Q: What does GGA-PBEsol give for MnNbSi (space group P-62m)?
A: The density of states within about 0.2 eV of the Fermi level is 0.683 states/eV per atom, the spin polarisation near the Fermi level is 43.95 % and the largest spin moment on one atom is 0.677 μB.

Task: estimate the GGA-PBEsol result for tetragonal SnP (-3% biaxial strain parallel to (001)).
Answer: density of states within about 0.2 eV of the Fermi level 0.240 states/eV per atom and mean Fermi velocity 13.50 10⁵ m/s

Task: estimate the r2SCAN meta-GGA result for rock-salt HfN (space group Fm-3m).
Answer: density of states within about 0.2 eV of the Fermi level 0.293 states/eV per atom, mean Fermi velocity 11.21 10⁵ m/s, shear modulus (Hill average) 170.9 GPa, Young's modulus (Hill average) 429.1 GPa, elastic constant C11 630.4 GPa and elastic constant C12 122.8 GPa
In the lab, it shows a shear modulus of 174 GPa (rock salt), a Young's modulus of 411 GPa (rock salt), a C11 of 679 GPa (295 K, neutron scattering) and a C12 of 119 GPa (295 K, neutron scattering).

Task: estimate the DFT-LDA result for WAs<sub>2</sub> (space group I4/mmm).
Answer: density of states within about 0.2 eV of the Fermi level 0.625 states/eV per atom and mean Fermi velocity 5.646 10⁵ m/s